[MACE-MPA-0 (machine-learned potential)] CrWTiHf2N5 (space group Imm2): V/N = 10.4 Å3/atom
[hybrid DFT (HSE06)] cubic Cs₂SiH₆ (space group Fm3̄m, cubic), uniaxially strained by +2% along [001]: V/N = 17.4 Å3/atom
[DFT (PBEsol)] SrAs2Se3S (space group P1), P1 order with 36% unlike pairs: V/N = 27.7 Å3/atom
[MACE-MPA-0 (machine-learned potential)] cubic Sc₂Ge₂O₇ (space group Fd3̄m, cubic): V/N = 10.5 Å3/atom
[MACE-MPA-0 (machine-learned potential)] Ni2RhAl3 (space group P3m1): V/N = 13.4 Å3/atom
[SevenNet-l3i5 (machine-learned potential)] monoclinic ordered LaTa₀.₅Nb₀.₅O₄ (space group C2, monoclinic), biaxially strained by +1.6% in the (100) plane: V/N = 14.4 Å3/atom
[EAM (force field)] monoclinic FePt₃Ni₈ (space group P2/m, monoclinic): V/N = 11.5 Å3/atom
[MACE-MPA-0 (machine-learned potential)] orthorhombic Ag₂O₃ (space group Fdd2, orthorhombic): V/N = 13.4 Å3/atom; vs observed: volume = 12.36 Å³/atom (diffraction)
[rev-vdW-DF2] monoclinic ordered BiSe₁.₇₅S₀.₂₅ (space group Cm, monoclinic), uniaxially strained by -2.4% along [010]: V/N = 26.9 Å3/atom
[DFT (PBEsol)] TiCoPtAl (space group F-43m), +1.2% uniaxial strain along [001]: V/N = 13.6 Å3/atom
[HSE12s] cubic Sc₂Ni₆B (space group Fm3̄m, cubic), uniaxially strained by +1.6% along [110]: V/N = 11.7 Å3/atom
[DFT (r2SCAN)] tetragonal Cs₂NiBrCl₅ (space group I4mm, tetragonal), biaxially strained by +1.2% in the (001) plane: V/N = 30.5 Å3/atom
[DFT (PBEsol)] rhombohedral Fe₆Si (space group R3̄m, rhombohedral), pressurized to 7.5 GPa: V/N = 10.4 Å3/atom
[DFT (r2SCAN)] monoclinic ordered Ga₀.₆₂₅Al₀.₃₇₅Sb₀.₇₅As₀.₂₅ (space group Cm, monoclinic): V/N = 27.4 Å3/atom
[DFT (PBEsol)] alpha-Co (space group P6₃/mmc, hexagonal): V/N = 10.3 Å3/atom; vs observed: volume = 11.08 Å³/atom (diffraction)
[r2SCAN+D3(BJ)] orthorhombic AgNCO (space group Cmcm, orthorhombic): V/N = 14.5 Å3/atom